{"formula": "arsenous iodide", "sg": "R-3, No. 148", "case": "+2% uniaxial strain along [1-100]", "xc": "PET-MAD-S 1.6+D3(BJ) (machine-learned potential)", "strain energy [meV/atom]": 0.937, "uniaxial stress σ (positive in tension) [GPa]": 0.371}
{"formula": "rock salt iron monoxide", "xc": "PET-OMat-S (machine-learned potential)", "average volume per atom [Å3/atom]": 11, "experiment": "volume = 10.12 Å³/atom (298 K, diffraction)"}
{"formula": "Ge5HfN8", "sg": "I-4, No. 82", "xc": "PET-MAD-S 1.6 (machine-learned potential)", "remark": "doubtful: the cell is unstable against strain in DFT", "Hill-averaged shear modulus GH [GPa]": 70.73, "Young's modulus (Voigt–Reuss–Hill average) [GPa]": 188.4, "elastic constant C11 [GPa]": 237.8, "elastic constant C12 [GPa]": 188.8, "elastic constant C13 [GPa]": 153.4, "elastic constant C33 [GPa]": 225.0}
{"formula": "antiperovskite Co3SnC", "sg": "Pm-3m", "case": "+2.4% biaxial strain in the (001) plane, other dimensions held", "xc": "WC", "calculated energy band gap [eV]": 0.0}
{"formula": "Cu3Sr2O4Br2", "sg": "I4/mmm, No. 139", "case": "-1% uniaxial strain along [001]", "xc": "r2SCAN", "magnetization M [μB per atom]": 0.1}
{"formula": "Ga3InSb4", "sg": "R3m", "xc": "PBEsol", "remark": "doubtful: the cell isn't fully relaxed", "bulk modulus K [GPa]": 44}
{"formula": "CsSnClBr2", "sg": "P4/mmm", "xc": "PBE", "average volume per atom [Å3/atom]": 39}
{"formula": "B6O", "sg": "R-3m", "case": "-4.5% uniaxial strain along [0001]", "xc": "SCAN", "average electron effective mass [m₀]": 0.34}
{"formula": "ordered Mg0.25Zn0.75O", "sg": "P3m1, No. 156", "case": "-1.6% uniaxial strain along [1-100]", "xc": "LDA", "average volume per atom [Å3/atom]": 11}
{"formula": "rock salt lithium chloride", "sg": "Fm-3m, No. 225", "case": "at 3 GPa", "xc": "LDA", "harmonic mean of the directional hole effective masses [m₀]": 1.123}
{"formula": "ScInN2", "sg": "C2/m", "xc": "PW91", "calculated lowest direct bandgap [eV]": 1.445}
{"formula": "ordered Ta0.5Nb0.5W", "sg": "C2/m, No. 12", "case": "C2/m order with 44% unlike pairs", "xc": "PBE", "average volume per atom [Å3/atom]": 17}
{"formula": "WMoO6", "sg": "P4mm", "xc": "PBE", "remark": "doubtful: it includes the strain energy of another functional's geometry", "energy relative to the P4/nmm ordering with 100% unlike pairs [meV/atom]": -2.109}
{"formula": "MgSnBi2", "sg": "R3m", "xc": "PET-MAD-S 1.6 (machine-learned potential)", "remark": "without LO-TO splitting", "highest optical phonon frequency at Γ [cm-1]": 269}
{"formula": "YAl3B2N6", "sg": "P3m1", "xc": "PBE", "average volume per atom [Å3/atom]": 10}
{"formula": "Sn2Ge2Se3Te", "sg": "Pm, No. 6", "xc": "rev-vdW-DF2", "unit cell dimension a [Å]": 4.623, "lattice parameter b [Å]": 4.079, "unit cell dimension c [Å]": 11.32, "mass density [g cm⁻³]": 5.816, "mean NN distance [Å]": 2.687, "∠(a, c) of the conventional cell [deg]": 90.64}
{"formula": "TiHfSi2O8", "sg": "Pmmm, No. 47", "xc": "r2SCAN", "unit cell dimension a [Å]": 2.887, "lattice parameter b [Å]": 6.313, "unit cell dimension c [Å]": 6.403, "mass density [g cm⁻³]": 5.841, "mean NN distance [Å]": 1.850}
{"formula": "LiNaAsPN4", "sg": "I-4, No. 82", "case": "+1.5% uniaxial strain along [001]", "xc": "LDA", "average electron effective mass [m₀]": 0.54}
{"formula": "H12CuSnN2O6", "sg": "P-1", "xc": "r²SCAN+D3(BJ)", "maximum distance from Sn to its first-shell neighbors [Å]": 2.094}
{"formula": "Ga2InP3", "sg": "Imm2, No. 44", "xc": "GFN1-xTB (tight binding)", "θD from elastic constants [K]": 341.6}
{"formula": "VNb", "sg": "Cmmm, No. 65", "xc": "PBE", "unit cell dimension a [Å]": 3.209, "lattice parameter b [Å]": 4.637, "unit cell dimension c [Å]": 4.273, "mass density [g cm⁻³]": 7.513, "mean NN distance [Å]": 2.672, "minimum first-shell distance around Nb [Å]": 2.672}
{"formula": "PbTiCSn", "sg": "P3m1, No. 156", "xc": "PBE", "remark": "doubtful", "avg. Fermi velocity vF [10⁵ m/s]": 2.650}
{"formula": "PtSnS4", "sg": "P3m1, No. 156", "case": "+1.6% biaxial strain in the (0001) plane, other dimensions held", "xc": "PBE+D3(BJ)", "average electron effective mass [m₀]": 0.55}
{"formula": "CrMo2NbN4", "sg": "P2/m, No. 10", "case": "+0.75% uniaxial strain along [100]", "xc": "PBEsol", "maximum distance from Mo to its first-shell neighbors [Å]": 2.204, "average transverse strain [%]": -0.186}
{"formula": "BiAgBa", "sg": "P63/mmc, No. 194", "case": "at 0.5 GPa", "xc": "optB88-vdW", "min. optical phonon freq. at Γ (imag. as negative) [cm-1]": 11.86}
{"formula": "Mg8S7Se", "sg": "P3m1", "case": "-0.5% uniaxial strain along [0001]", "xc": "HSE06@PBE", "calculated lowest direct bandgap [eV]": 3.759}
{"formula": "Al3BN4", "sg": "P-43m, No. 215", "xc": "PBEsol", "min. optical phonon freq. at Γ (imag. as negative) [cm-1]": 332.3, "average electronic part of the relative permittivity": 4.887, "polarization-averaged long-wavelength refractive index": 2.211, "signed birefringence (nε − nω)": 0.000}
{"formula": "NbNaSeS", "sg": "P-6m2, No. 187", "case": "-2.25% uniaxial strain along [0001]", "xc": "LDA", "average transverse strain [%]": 0.475}
{"formula": "SnZrSe4", "case": "2D slab", "xc": "PBEsol", "calculated energy band gap [eV]": 0.0}
{"formula": "Ga4TiLa", "sg": "P6/mmm, No. 191", "case": "on the lattice of SrTiGa4", "xc": "PBEsol", "calculated energy band gap [eV]": 0.0}
{"formula": "cubic lanthanum sesquioxide", "xc": "LDA", "calculated lowest direct bandgap [eV]": 3.478, "experiment": "La2O3 (C-form, Ia-3): optical gap = 5.6 eV (film, onset of strong absorption, UV absorption edge)"}
{"formula": "Mo2TiSiC4", "sg": "P3m1, No. 156", "case": "P3m1 order with 30% unlike pairs", "xc": "r2SCAN", "N(E) within ~0.4 eV of EF [states/eV per atom]": 0.467, "energy relative to the P3m1 ordering with 20% unlike pairs [meV/atom]": 24.62}